Calculated properties

When CuGaTe2 (I-42d) is measured, the band gap is 1.2 eV (chalcopyrite, 300 K). With G0W0@r²SCAN, we obtain for chalcopyrite copper gallium telluride (after r2SCAN+rVV10 structural relaxation) a theoretical bandgap of 1.41 eV.
Calculations on Cu3PSe2S2 in Pmn21 with GW (G0W0@r²SCAN) yield a theoretical bandgap of 1.48 eV.
Calculations on AgCu3Co4O12 in Im-3 with HSE yield a theoretical bandgap of 0.19 eV.
Calculations on layered perovskite La2Ag2Ti3O10 with GW (G0W0@r²SCAN) yield a theoretical bandgap of 3.73 eV.
Calculations on CsAg5Te3 in P42/mnm (after r2SCAN+rVV10 structural relaxation) with G0W0@r²SCAN yield a theoretical bandgap of 0.56 eV.
With HSE, we obtain for K2AmTeO6 in Fm-3m a theoretical bandgap of 2.08 eV.
Measurements on Ba0.6Sr0.4TiO3 (alloy, Pm-3m) find an optical gap of 3.1 eV (ceramic, UV-vis absorption). Calculations on ordered Ba0.6Sr0.4TiO3 in C2/m (single point on the r2SCAN geometry) with G0W0@PBE yield a theoretical bandgap of 3.30 eV.
With GW (G0W0@r²SCAN), we obtain for scheelite-type lanthanum arsenate a theoretical bandgap of 7.11 eV.
With HSE, we obtain for SrPdAsO6 in P312 a theoretical bandgap of 0.15 eV.
With G0W0@r²SCAN, plus r²SCAN's shift by spin-orbit coupling, we obtain for K2CuGa3Se6 in C2/c (after r2SCAN+rVV10 structural relaxation) a theoretical bandgap of 2.68 eV.
In the lab, RuSb2 (Pnnm) shows a band gap of 0.29 eV (marcasite, single crystal, electrical resistivity). With G0W0@HSE06, we obtain for marcasite-type RuSb2 in Pnnm (on the r2SCAN structure) a theoretical bandgap of 0.50 eV.
Calculations on Ce2AgO2S2 in P-3m1 with HSE yield a theoretical bandgap of 0.20 eV.